Simulation summary

Task: estimate the r2SCAN+rVV10 result for NiCoS2 (P3m1).
Answer: density ρ 4.65 g/cm^3, atomization energy per atom 4.39 eV/atom and DOS at the Fermi level 0.71 per eV per atom

Q: What does r2SCAN give for Mn2FeIr (P3_121)?
A: The magnetic moment is 0.0 μ_B/atom.

Task: estimate the r2SCAN+DMFT at 600 K with a fixed double counting result for Nb4VN6 (P6_322) (double counting: fixed, bands: r2scan, kelvin: 600).
Answer: share of the density of states projected onto magnetic ions at the poorer gap edge in dynamical mean-field theory (0 if there is no gap or a wide band sets it) 0.00 %

Q: What does r2SCAN+U, by a search for non-collinear orders give for FeOF (P6_3/mmc)?
A: The net magnetisation with non-collinear spins allowed is 0.00 μB per formula unit.

Q: What does r2SCAN give for Eu3Cu2Se4 (P3) (remark: the magnetic order is undecided)?
A: The magnetic moment is 2.3 μ_B/atom.

Q: What does r2SCAN give for V2Pd5Cu (P4/mmm)?
A: The modulus of rigidity is 77 GPa and the Young's modulus is 203 GPa.

Task: estimate the r2SCAN result for V2FeIr (Pmmm).
Answer: cell volume per atom 13 Å³ per atom

Task: estimate the r2SCAN result for TaO2 (P21/c).
Answer: cell volume per atom 12 Å³ per atom
Measurements on TaO2 (I41/a) find a volume of 11.31 Å³/atom (diffraction).

Task: estimate the r2SCAN result for In2SiO5 (C2/m).
Answer: density ρ 4.87 g/cm^3, energy above the convex hull of competing phases 107 meV per atom and atomization energy per atom 5.16 eV/atom

Q: What does r2SCAN+rVV10 give for Ga2TaSe5 (P1)?
A: The cell volume per atom is 24 Å³ per atom.

Task: estimate the r2SCAN result for PdInF5 (P2_1/c).
Answer: density ρ 5.35 g/cm^3, energy above the convex hull of competing phases 59 meV per atom and atomization energy per atom 3.70 eV/atom

Task: estimate the r2SCAN result for Pt4Ge (P-4m2).
Answer: magnetic moment 0.0 μ_B/atom